First-principles data

## N$_{2}$ScY (#123)
DFT-LDA results
E$_{f}$: -2.1 eV per atom

## ordered Sc$_{0.6}$Al$_{0.4}$N (#139)
LAK results
calculated E$_{g}$^dir: 0.750 eV

## C$_{4}$PbSi$_{3}$ (#156)
PET-OMat-S (machine-learned potential) results
remark: without LO-TO splitting
highest-frequency Γ mode without LO–TO splitting: 879 cm^-1

## Nb$_{2}$ReTi (#10), (001)-plane biaxial strain: +1.2%
PET-OMAD-S (machine-learned potential) results
average volume per atom: 16 Å^3/atom

## CrFe$_{2}$IrTi$_{4}$ (#160)
SevenNet-0 (machine-learned potential) results
wavenumber of the lowest-lying optical phonon at the Brillouin zone centre (negative if imaginary): 77.34 cm^-1

## gamma-gallium monoselenide
vdW-DF-C09 results
average volume per atom: 24 Å^3/atom
measured: GaSe (P63/mmc): volume 24.24 Å³/atom (diffraction)

## Ba2SrTi3O9 (Cm)
rigid-ion Morse (force field) results
remark: doubtful; without LO-TO splitting
highest-frequency Γ mode without LO–TO splitting: 760 cm^-1

## Si2CO6 (C2)
DFT (PBEsol) results
length of lattice vector a: 7.562 angstrom
b: 4.834 angstrom
c: 5.084 angstrom
crystal density: 2.935 g/cm³
mean nearest-neighbour distance: 1.486 angstrom
cell angle beta (conventional cell): 91.12 degrees

## CsHgSb (#194)
PET-MAD-S 1.6+D3(BJ) (machine-learned potential) results
shear modulus (VRH average): 15.19 GPa
E$_{VRH}$: 37.30 GPa
c$_{11}$: 60.55 GPa
c$_{12}$: 22.44 GPa
c$_{13}$: 7.08 GPa
c$_{33}$: 29.90 GPa

## TaNb2C3 (P-6m2)
r²SCAN+rVV10 results
remark: doubtful: the average over energy may be far from the value at the Fermi level itself, and can even change the other way
N(E) within ~0.4 eV of E$_{F}$: 0.405 states/eV per atom

## monocalcium arsenate (#2)
SevenNet-0 (machine-learned potential) results
E$_{f}$: -1.5 eV per atom

## GeSi$_{2}$ (#156), uniaxial [0001] strain of -1%
Tersoff (force field) results
E$_{strain}$: 1.083 meV atom⁻¹
longitudinal stress in uniaxial tension (+) or compression (−): -1.665 GPa

## zinc blende Si$_{0.5}$Ge$_{0.5}$
GW (G0W0@PBE) results
calculated bandgap energy: 1.0 eV
measured: Si0.5Ge0.5 (alloy, amorphous): optical gap 1.45 eV (film, hydrogenated a-Si,Ge:H, about 50 at.% Ge, glow discharge, Tauc plot)

## niobium-three-tin (#221), (111) biaxial strain, ε$_{∥}$ = -1.5%, ε$_{⊥}$ = 0
DFT (PBE) results
remark: doubtful
average Fermi velocity: 3.073 10⁵ m/s

## Ti3Al3C5 (P63/mmc)
DFT (PBEsol) results
bulk modulus B: 212 GPa

## nickel trialuminide (#166)
LAK results
remark: doubtful: it includes the strain energy of another functional's geometry
E$_{f}$: -0.2 eV per atom
measured: NiAl3 (orthorhombic, Pnma): formation enthalpy -36 kcal/mol, or -0.39 eV/atom (298 K)

## ruthenium monoaluminide (#187)
DFT (PBEsol) results
N(E) within ~0.2 eV of E$_{F}$: 0.537 states/eV per atom
average Fermi velocity: 6.072 10⁵ m/s

## MoO$_{8}$V$_{2}$, isolated sheet, uniaxial Δa/a$_{0}$ = -0.5%, with a the shortest lattice vector
DFT (PBEsol) results
average electron effective mass: 0.91 m0

## aluminium nitride, isolated sheet
HSE06 hybrid DFT results
ionisation energy: 6.1 eV

## alpha-quartz SiO2 (P3121), +2% biaxial strain in the (0001) plane
PET-OMat-S+D3(BJ) (machine-learned potential) results
wavenumber of the lowest-lying optical phonon at the Brillouin zone centre (negative if imaginary): 122.2 cm^-1

## Zn3WN4 (Pmc21)
GLLB-SC results
average electron effective mass: 0.94 m0

## CrGa$_{6}$LaSm (#216)
PET-OMat-S (machine-learned potential) results
remark: without LO-TO splitting
highest-frequency Γ mode without LO–TO splitting: 237 cm^-1

## PbHgSSe (R3m), at 3 GPa
rev-vdW-DF2 results
length of lattice vector a: 4.153 angstrom
c: 24.06 angstrom
crystal density: 7.191 g/cm³
mean nearest-neighbour distance: 2.646 angstrom
shortest Hg–neighbor distance in the first coordination shell: 2.511 angstrom
largest Hg–ligand distance in the first coordination shell: 2.723 angstrom

## HgNPSi (#156)
optB88-vdW results
shear modulus (VRH average): 40.21 GPa
E$_{VRH}$: 104.5 GPa
c$_{11}$: 137.7 GPa
c$_{12}$: 50.84 GPa
c$_{13}$: 49.59 GPa
c$_{33}$: 219.5 GPa

## BiSbSnTe$_{4}$, isolated sheet, +2% equibiaxial in-plane strain
DFT (PBEsol) results
ionisation energy: 5.1 eV

## FeGa$_{2}$Ge$_{2}$Mo (#115), uniaxial [100] strain of -0.8%
DFT-LDA results
net magnetic moment μ: 0.3 Bohr magnetons per atom

## BaO$_{9}$Ru$_{3}$Sr$_{2}$ (#65), (100)-plane biaxial strain: -4.5%
DFT (PBE) results
N(E) within ~0.4 eV of E$_{F}$: 0.663 states/eV per atom
spin polarization P close to the Fermi level: -1.28 %
E$_{strain}$: 50.88 meV atom⁻¹
mean in-plane stress σ$_{∥}$ (positive = tensile): -13.67 GPa

## LiMg (#166)
r²SCAN+rVV10 results
N(E) within ~0.2 eV of E$_{F}$: 0.371 states/eV per atom
average Fermi velocity: 9.385 10⁵ m/s

## W2MoReTe8 (Pmm2)
DFT-LDA results
average volume per atom: 24 Å^3/atom

## O$_{9}$Pb$_{3}$SnZr$_{2}$ (#65)
r2SCAN meta-GGA results
remark: doubtful
directionally averaged hole effective mass (harmonic mean): 1.588 m0

## diamond-cubic germanium
Tersoff (force field) results
shear modulus (VRH average): 58.05 GPa
E$_{VRH}$: 138.7 GPa
relative energy vs. the P43212 polymorph: -484.7 meV atom⁻¹
Voigt-Reuss-Hill Poisson ratio ν$_{VRH}$: 0.195
theoretical Vickers hardness (H$_{v}$, empirical model): 8.765 GPa
isotropic aggregate V$_{P}$: 5.361 km/s
measured: shear modulus 53.82 GPa (cubic, 298 K), Young's modulus 132 GPa, Poisson's ratio 0.28, Knoop hardness 7.65 GPa, longitudinal speed of sound 5400 m/s (low frequency)

## ordered In$_{0.75}$Al$_{0.25}$Sb$_{0.25}$As$_{0.75}$ (#156)
DFT (PBEsol) results
crystal density: 5.251 g/cm³
mean nearest-neighbour distance: 2.620 angstrom
length of lattice vector a: 4.297 angstrom
c: 14.20 angstrom
mean bond length between the Sb site and its 4 nearest neighbours: 2.723 angstrom